wurtzite ZnTe by HSE06 -> calculated electronic band gap 2.29 eV; vs measured: ZnTe (P63mc): band gap = 2.3 eV (nanostructure, micro-photoluminescence of single nanowires at room temperature)
cristobalite-type BPO4 (space group I-4) by MACE-MPA-0+D3(BJ) (machine-learned potential) -> volume per atom 10.6 A^3/atom; vs measured: volume = 10.38 Å³/atom (diffraction)
MgCdTe2 (space group I-42d), +2% uniaxial strain along [001] by PBEsol -> calculated electronic band gap 1.46 eV
SrTiO3 (space group Amm2, no. 38) by PBE -> volumetric mass density 4.941 g/cm³, mean NN distance 2.062 angstrom, lattice parameter a 3.930 angstrom, b lattice parameter 5.592 angstrom, unit-cell parameter c 5.612 angstrom, average of the 12 shortest interatomic distances from the Sr site 2.795 angstrom; vs measured: SrTiO3 (Pm-3m): density = 5.1 g/cm³
low quartz (SiO2) by WC -> volume per atom 12.0 A^3/atom; vs measured: volume = 12.57 Å³/atom (diffraction)
Al2AsSb (space group R3m) by PET-MAD-S 1.6 (machine-learned potential) -> elastic stiffness constant C44 29.35 GPa, νH 0.266, empirically estimated Vickers hardness 4.823 GPa, longitudinal sound velocity vl (polycrystalline) 5.021 km/s, shear sound speed (polycrystalline) 2.834 km/s, θD from elastic constants 316.1 K
CuSiP2 (space group I-42d) by PBE -> DOS within ~0.2 eV of EF 0.564 states/eV per atom
Mg3SiSe (space group P3m1, no. 156) by r²SCAN -> calculated minimum direct band gap 0.702 eV